At the rVV10 level, a 2D form of VSe2H (bilayer, one layer rotated by 180°, Se directly above H) shows an ionization potential of 5.7 eV.
At the vdW-DF2 level, trigonal ordered SnZnTe0.5S0.5Se (P3m1, #156) (2/2 superlattice) (remark: doubtful: it includes the strain energy of another functional's geometry) shows an energy of formation of -0.4 eV per atom.
At the DFT (PBEsol) level, tetragonal ordered CaPd2Sn0.5Ge0.5Si (P4mm, #99) (1/1 superlattice) shows a volume of 19 Å³ per atom.
At the DFT (r2SCAN) level, cubic intermetallic HfPdNiGa (F-43m, #216) shows a lattice constant a of 6.210 Å, a density of 11.46 g/cm³, a mean distance to the nearest neighbour of 2.689 Å and a mean distance from Ga to its 8 nearest neighbours of 2.689 Å.
According to DFT (r2SCAN), monoclinic ordered Pd2Al1.5Ga1.5 (P2/c, #13) (2/2 superlattice) has a density of 7.423 g/cm³, a mean distance to the nearest neighbour of 2.529 Å, a lattice constant a of 5.187 Å, a lattice constant b of 8.450 Å, a lattice constant c of 7.306 Å and a β of the conventional cell of 90.02 °.
At the hybrid DFT (HSE06) level, hexagonal ordered HfRuSi0.5Ge0.5 (P-6m2, #187) (1/1 superlattice) shows an energy of formation of -0.7 eV per atom.
At the hybrid DFT (HSE06) level, AgInSe2 (R-3m) shows a volume of 23 Å³ per atom. Experimentally, AgInSe2 (I-42d) has a volume of 27.27 Å³/atom (diffraction).
According to DFT (PBEsol), tetragonal ordered MnAl0.5In0.5 (P4/mmm, #123) has a density of states within about 0.4 eV of the Fermi level of 0.611 states/eV per atom, a spin polarisation near the Fermi level of -38.18 %, a largest spin moment on one atom of 2.576 μB, a magnetocrystalline anisotropy (positive for an easy axis) of 0.226 meV/atom, a magnetocrystalline anisotropy per volume (positive for an easy axis) of 2.481 MJ/m³ and an orbital moment of the most magnetic element of 0.021 μB.
According to DFT (PBEsol), Zr3Ti3Sn2 (P-6m2) (1 + 1 superlattice) has a reflectance at 589 nm of 53.40 %, a refractive index at 589 nm of 2.922, an extinction coefficient at 589 nm of 3.114, a refractive index at 193 nm of 1.467 and an extinction coefficient at 193 nm of 2.619.
At the HSE06+D3 level, monoclinic ZrCl2Br2 (P2/c, #13) shows a volume of 32 Å³ per atom.
At the PET-OMat-S+D3(BJ) (machine-learned potential) level, B1 silver(I) bromide shows a volume of 23 Å³ per atom. When it is measured, the volume is 24.04 Å³/atom (diffraction).
According to BEEF-vdW, SrLaNO (R3m) has a volume of 19 Å³ per atom.
According to DFT (PBEsol), orthorhombic intermetallic SrAuSnPb (Amm2, #38) (1/1 superlattice) has a volume of 28 Å³ per atom.
At the DFT (PBEsol) level, rock salt vanadium mononitride shows a density of states within about 0.4 eV of the Fermi level of 0.828 states/eV per atom.
According to hybrid DFT (HSE06), trigonal ordered Mg0.5Zn0.5O (P3m1, #156) (1/1 superlattice) has a shear modulus (Hill average) of 49.34 GPa, a Young's modulus (Hill average) of 131.9 GPa, a Poisson's ratio (Hill average) of 0.337, a longitudinal speed of sound in a polycrystal of 6.864 km/s, a transverse speed of sound in a polycrystal of 3.405 km/s and an elastic Debye temperature of 498.8 K.
According to hybrid DFT (HSE06), tetragonal intermetallic SrMgCoGa2 (P4/mmm, #123) (remark: doubtful: it includes the strain energy of another functional's geometry) has an energy of formation of -0.2 eV per atom.
According to DFT (r2SCAN), orthorhombic V2SnSb (vanadium tin antimonide) (Pmmm, #47) (1/1 superlattice) has a density of states within about 0.4 eV of the Fermi level of 0.650 states/eV per atom.
According to PET-OMat-S (machine-learned potential), orthorhombic intermetallic Fe3Co3Pt2 (Pmm2, #25) (1/1 superlattice) has an energy of formation of -0.1 eV per atom.
At the rev-vdW-DF2 level, Sn4S2Se5Te (P3m1) shows a volume of 26 Å³ per atom.
At the PBEsol+SOC level, tetragonal intermetallic Ti4Fe2IrRh (P4/mmm, #123) (1/1 superlattice) shows a density of states within about 0.4 eV of the Fermi level of 0.811 states/eV per atom, a largest spin moment on one atom of 1.108 μB and a largest orbital moment on one atom, in size of 0.013 μB.
According to DFT (r2SCAN), LaAgCdP2 (P3m1) has a volume of 23 Å³ per atom.
At the rVV10 level, tetragonal intermetallic Hf2AuIn (I4/mmm, #139) shows a density of states within about 0.4 eV of the Fermi level of 0.856 states/eV per atom.
At the hybrid DFT (HSE06) level, orthorhombic ScAlTe3 (scandium aluminum telluride) (Pmm2, #25) (2/2 superlattice) shows a mean distance from Sc to its 4 nearest neighbours of 2.796 Å.
According to DFT-LDA, tetragonal ordered LaPd2SbAs0.5P0.5 (P-4m2, #115) (1/1 superlattice) has a density of states within about 0.4 eV of the Fermi level of 0.390 states/eV per atom.
At the DFT-LDA level, hexagonal KAuAl2O4 (potassium gold aluminum oxide) (P-6m2, #187) (1/1 superlattice) shows a mean electron mass of 0.73 electron masses.
At the r²SCAN+D3(BJ) level, a sheet of WSTe (two layers, turned 180°, S over W) (remark: doubtful) shows an electron affinity of 3.1 eV.
According to DFT (PBEsol), monoclinic La2FeRuGe2 (lanthanum iron ruthenium germanide) (P21/m, #11) (2/2 superlattice) has a bulk modulus of 77 GPa.
At the HSE12s+SOC level, rhombohedral ordered Cd0.5Hg0.5S (R-3m, #166) shows a volume of 21 Å³ per atom.
At the HSE06+D3 level, a 2D form of ZrSeHI shows a theoretical smallest direct gap of 2.659 eV.
At the rVV10 level, a sheet of NiO2 (two layers, turned 180°, O over Ni) shows a theoretical band gap of 1.0 eV.
At the PET-OMat-S (machine-learned potential) level, tetragonal ordered Ba0.5Sr0.5SnN2 (I-4, #82) (1/1 superlattice) shows a shear modulus (Hill average) of 32.80 GPa, a Young's modulus (Hill average) of 86.57 GPa, a highest zone-centre vibration of the computed cell of 624.8 cm⁻¹, a Poisson's ratio (Hill average) of 0.320, a longitudinal speed of sound in a polycrystal of 4.606 km/s and a transverse speed of sound in a polycrystal of 2.372 km/s.
According to DFT-LDA, rhombohedral CdZn5S6 (cadmium zinc sulfide) (R3, #146) has a hole mass (harmonic mean over directions) of 0.415 m_e.